Sn$_{5}$SbAs$_{6}$ [Cm, #8], +0.5% (100) biaxial strain by GGA-PBE -> DOS within ~0.4 eV of E$_{F}$ 0.395 states/eV per atom, E$_{strained}$ − E$_{unstrained}$ 0.261 meV atom⁻¹, direction-averaged in-plane stress σ$_{ip}$ (positive for tension) 0.291 GPa
rock salt scandium nitride [Fm$\bar{3}$m, #225], +4.5% (001) biaxial strain by SCAN -> cell volume per atom 12.1 Å3/atom [expt.: unstrained ScN (Fm-3m): volume = 11.39 Å³/atom (diffraction)]
ordered YScAl$_{0.5}$In$_{0.5}$N$_{3}$ [P2/m, #10], -1.5% (001) biaxial strain by r²SCAN -> a 5.591 angstrom, b 3.246 angstrom, c 7.968 angstrom, density ρ 5.667 g/cc, average nearest-neighbor distance 2.252 angstrom, minimum first-shell coordination distance d$_{min}$ of N 2.167 angstrom
potassium lutetium sulfide [R$\bar{3}$m, #166], external pressure of 1 GPa by GGA-PBE -> lowest ω$_{opt}$(Γ) (< 0 if imaginary) 98.74 cm^-1
LiGaTi2O6 [P4/mmm] by GGA-PBE -> cell volume per atom 11.4 Å3/atom
Ni3Sn2Bi2 [Cm], at 3 GPa by GGA-PBE -> DOS within ~0.2 eV of E$_{F}$ 0.486 states/eV per atom
ordered Mg$_{0.5}$Zn$_{0.5}$Cl$_{2}$ [P$\bar{4}$m2, #115], -1% [110] uniaxial strain by r²SCAN+D3(BJ) -> average strain perpendicular to the loading direction 0.443 %
TaVO$_{5}$ [Pmm2, #25] by PET-MAD-S 1.6 (machine-learned potential) -> cell volume per atom 12.9 Å3/atom [expt.: TaVO5 (Pnma): volume = 16.19 Å³/atom (diffraction)]